{"compound": "Ba4As2O", "space_group": "I4mm", "method": "HSE06 hybrid DFT", "calculated smallest direct gap [eV]": 1.218}
{"compound": "B5PAs3Sb", "space_group": "R3m, rhombohedral", "method": "r²SCAN+D3(BJ)", "mean electron mass [m_e]": 0.31}
{"compound": "Ag2CdSiSe2Te2", "space_group": "C2", "method": "MACE-MPA-0 (machine-learned potential)", "bulk modulus [GPa]": 40}
{"compound": "Ag2CoSnS4", "space_group": "I-4", "method": "DFT (PBEsol)", "transverse speed of sound in a polycrystal [km/s]": 1.919, "elastic Debye temperature [K]": 232.1}
{"compound": "TiTa2NiSi4", "space_group": "Pmm2, orthorhombic", "system": "under an applied pressure of 3 GPa", "method": "r2SCAN meta-GGA", "remark": "doubtful: it relaxed to a cell whose proportions differ from the given one's by over 8%", "volume [Å³/atom]": 14.2}
{"compound": "TiNi7", "space_group": "P-6m2, hexagonal", "method": "DFT (PBEsol)", "remark": "doubtful", "density of states within about 0.2 eV of the Fermi level [states/eV per atom]": 1.501}
{"compound": "RhNiCuAl", "space_group": "Pmmm", "method": "PET-OMat-S (machine-learned potential)", "bulk modulus [GPa]": 177}
{"compound": "Sc4WMn5", "space_group": "P4/mmm, tetragonal", "method": "PET-OMat-S (machine-learned potential)", "lowest optical phonon at the zone centre (negative if imaginary) [cm⁻¹]": 55.97}
{"compound": "ZrHf2PtS8", "space_group": "P3m1", "method": "HSE06 hybrid DFT", "calculated band gap [eV]": 1.39}
{"compound": "SrMgSn2Se4", "space_group": "Imma, orthorhombic", "system": "ordered Imma structure with 46% unlike-atom pairs", "method": "HSE06 hybrid DFT", "remark": "doubtful: it includes the strain energy of another functional's geometry", "energy relative to the P2/m order [meV/atom]": 0.199}
{"compound": "Ti3WRu3Co", "space_group": "P4mm", "method": "HSE06 hybrid DFT", "volume [Å³/atom]": 14.1}
{"compound": "NbAu2Co", "space_group": "P4/mmm", "system": "on the lattice of NbIr2Co", "method": "optB86b-vdW+SOC", "calculated band gap [eV]": 0.00}
{"compound": "Nb6Cr5Ni", "space_group": "Immm, orthorhombic", "system": "-2.4% uniaxial strain parallel to [001]", "method": "r2SCAN meta-GGA", "volume [Å³/atom]": 14.6}
{"compound": "Ba2PbMnO6", "space_group": "P-3m1", "system": "spins up-up-down", "method": "HSE06 hybrid DFT", "remark": "doubtful: differences from other cells or methods may come from unequal k-meshes, smearings or other settings", "largest spin moment on one atom [μB]": 2.975}
{"compound": "V2Mn4GeSi", "space_group": "P4/mmm, tetragonal", "method": "PET-OMat-S (machine-learned potential)", "volume [Å³/atom]": 11.8}
{"compound": "Ca2H3Br", "space_group": "P-3m1, trigonal", "system": "+1.6% uniaxial strain parallel to [0001]", "method": "HSE06 hybrid DFT", "mean transverse strain [%]": -0.209}
{"compound": "SrZn2PbTe4", "space_group": "P2/m, monoclinic", "method": "HSE06 hybrid DFT", "energy of formation [eV/atom]": -0.67}
{"compound": "Zn2SeO", "space_group": "P-4m2", "method": "r2SCAN meta-GGA", "elastic constant C33 [GPa]": 102.7, "elastic constant C44 [GPa]": 38.83, "Poisson's ratio (Hill average)": 0.341, "longitudinal speed of sound in a polycrystal [km/s]": 4.978, "transverse speed of sound in a polycrystal [km/s]": 2.443, "elastic Debye temperature [K]": 321.6}
{"compound": "C10H20N6NiO8S2", "space_group": "P-1, triclinic", "system": "under an applied pressure of 1 GPa", "measured": "C10H20N6NiO8S2 (P-1): a = 6.389, b = 8.488, c = 8.948 Å (293 K, X-ray diffraction, on the paper's own axes)", "method": "rVV10", "lattice constant a [Å]": 6.330, "lattice constant b [Å]": 8.190, "lattice constant c [Å]": 8.843, "density [g/cm³]": 1.922, "mean distance to the nearest neighbour [Å]": 1.165, "shortest distance from S to its first shell of neighbours [Å]": 1.732}
{"compound": "RuCo4Ni", "space_group": "P3m1, trigonal", "method": "DFT (PBEsol)", "net moment [μB/atom]": 1.07}
{"compound": "Ti3Pd2PtIn3", "space_group": "P-62m, hexagonal", "system": "+2.4% uniaxial strain parallel to [0001]", "method": "r2SCAN meta-GGA", "lattice constant a [Å]": 7.578, "lattice constant c [Å]": 3.211, "density [g/cm³]": 9.315, "mean distance to the nearest neighbour [Å]": 2.758, "shortest distance from Pd to its first shell of neighbours [Å]": 2.705, "longest distance from Pd to its first shell of neighbours [Å]": 3.211}
{"compound": "Hf3ZrO8", "space_group": "P-4m2, tetragonal", "method": "r2SCAN meta-GGA", "lattice constant a [Å]": 3.571, "lattice constant c [Å]": 10.37, "density [g/cm³]": 9.473, "mean distance to the nearest neighbour [Å]": 2.058, "shortest distance from Zr to its first shell of neighbours [Å]": 2.067, "longest distance from Zr to its first shell of neighbours [Å]": 2.067}
{"compound": "C6H18B3Cl6N3Ge3", "space_group": "R3c, rhombohedral", "method": "DFT-LDA", "remark": "doubtful: it includes the strain energy of another functional's geometry", "energy of formation [eV/atom]": -0.57}
{"compound": "HgZn2Te3", "space_group": "Imm2, orthorhombic", "method": "DFT (PBEsol)", "volume [Å³/atom]": 30.0}
{"compound": "YCoNi2", "space_group": "R3m, rhombohedral", "method": "DFT (PBE)", "energy of formation [eV/atom]": -0.31}
{"compound": "Cd4Cu2S5O", "space_group": "C2/m, monoclinic", "system": "under an applied pressure of 10 GPa", "method": "DFT (PBEsol)", "density of states within about 0.4 eV of the Fermi level [states/eV per atom]": 0.266}
{"compound": "GdSnO", "space_group": "P4/nmm", "method": "MACE-MPA-0 (machine-learned potential)", "remark": "without LO-TO splitting", "top optical phonon [cm-1]": 445}
{"compound": "In6GaP2Sb5", "space_group": "R3m", "system": "at 6 GPa", "method": "r2SCAN meta-GGA", "volume [Å³/atom]": 28.7}
{"compound": "W3MoCu2Al10", "space_group": "P4/mmm, tetragonal", "system": "-1% biaxial strain parallel to (001)", "method": "HSE06 hybrid DFT", "remark": "doubtful: the average over energy may be far from the value at the Fermi level itself, and can even change the other way", "density of states within about 0.4 eV of the Fermi level [states/eV per atom]": 0.076}
{"compound": "Au3Hg2In3Se8", "space_group": "P-4, tetragonal", "method": "r2SCAN meta-GGA", "energy of formation [eV/atom]": -0.35}
{"compound": "Mg3PN3", "space_group": "P6_3/mmc, hexagonal", "method": "PET-OMat-S (machine-learned potential)", "remark": "without LO-TO splitting", "top optical phonon [cm-1]": 971}
{"compound": "MgNb2O5", "space_group": "Cmcm, orthorhombic", "method": "MS2", "calculated smallest direct gap [eV]": 0.402}